First-principles data

Ba2Sr3Nb4O15 in No. 156 by HSE06 => atomic volume 13.7 Å3/atom
xenotime-type ScAsO4 by HSE06 => atomic volume 11.6 Å3/atom
NaTlS2 in No. 12 by PET-MAD-S 1.6 (machine-learned potential) => atomic volume 22.2 Å3/atom
KCoCl3 in No. 194 by HSE06 => atomic volume 25.4 Å3/atom
Fe3Pt2Ni5 in No. 10 by EAM (force field) => atomic volume 11.5 Å3/atom
HfO2 in No. 125 by HSE06 => atomic volume 10.9 Å3/atom; vs experiment: HfO2 (P21/c): volume = 11.53 Å³/atom (diffraction)
Au2CuAgIn4Te8 in No. 38 by PET-OMAD-S+D3(BJ) (machine-learned potential) => atomic volume 30.9 Å3/atom
Hg3PbTe4 in No. 221 by LDA => atomic volume 27.4 Å3/atom
TiNbCAs in No. 187 by PET-MAD-S 1.6 (machine-learned potential) => atomic volume 13.8 Å3/atom
Pr2O2Te in No. 139 by r²SCAN (remark: doubtful: the cell isn't fully relaxed) => atomic volume 21.1 Å3/atom; vs experiment: volume = 21.16 Å³/atom (diffraction)
ScTiO in No. 129 by SevenNet-l3i5 (machine-learned potential) (remark: doubtful: it relaxed to a cell whose proportions differ from the given one's by over 8%) => atomic volume 13.5 Å3/atom
AlIn5Ga6O18 in No. 1 by PBEsol => atomic volume 15.3 Å3/atom
WMo8 in No. 139 by r²SCAN => atomic volume 15.7 Å3/atom
ordered Ta0.5Nb0.5Co2 in No. 36 by MACE-MPA-0 (machine-learned potential) => atomic volume 12.8 Å3/atom
HfZr5Ru4 in P4/mmm by r²SCAN => atomic volume 18.3 Å3/atom
Cd6TeS4Se in No. 8 by PET-OMat-S (machine-learned potential) => atomic volume 28.3 Å3/atom
CsKCd2P2 in No. 12 by HSE06 => atomic volume 30.6 Å3/atom
SrAg2Te2 in No. 139 by PET-MAD-S 1.6+D3(BJ) (machine-learned potential) => atomic volume 27.2 Å3/atom
AuCu2InSn4 in No. 164 by r²SCAN => atomic volume 22.0 Å3/atom
TiWCu in No. 129 by r2SCAN+D3(BJ) => atomic volume 14.3 Å3/atom
Ca2IrAuIn4 in No. 6 by PBEsol => atomic volume 22.5 Å3/atom
BaAg2AlSe4 in No. 23 by PBEsol => atomic volume 24.8 Å3/atom
GdLuTi4Ir4 in No. 65 by r²SCAN => atomic volume 19.1 Å3/atom
Nb4VRu in No. 123 by r2SCAN+SOC => atomic volume 16.5 Å3/atom
Na2CN2 in No. 12 by PET-MAD-S 1.6 (machine-learned potential) => atomic volume 12.8 Å3/atom
YPd4Sb2 in No. 136 by PBEsol => atomic volume 18.7 Å3/atom
MgHgZnCdS4 in No. 6 by PBEsol (remark: doubtful: it relaxed to a cell whose proportions differ from the given one's by over 8%) => atomic volume 22.9 Å3/atom
BaCa3Sr2Fe2O12 in No. 81 by PBEsol => atomic volume 13.3 Å3/atom
Cd3SnTe4 in No. 221 by LAK => atomic volume 31.0 Å3/atom
CaMg5ZnCu in No. 44 by PBEsol => atomic volume 21.8 Å3/atom
Cd5ZnS4Se2 in No. 25 by PET-OMat-S (machine-learned potential) => atomic volume 26.3 Å3/atom
Y2Si3Ge3 in C2/m by PBEsol => atomic volume 19.2 Å3/atom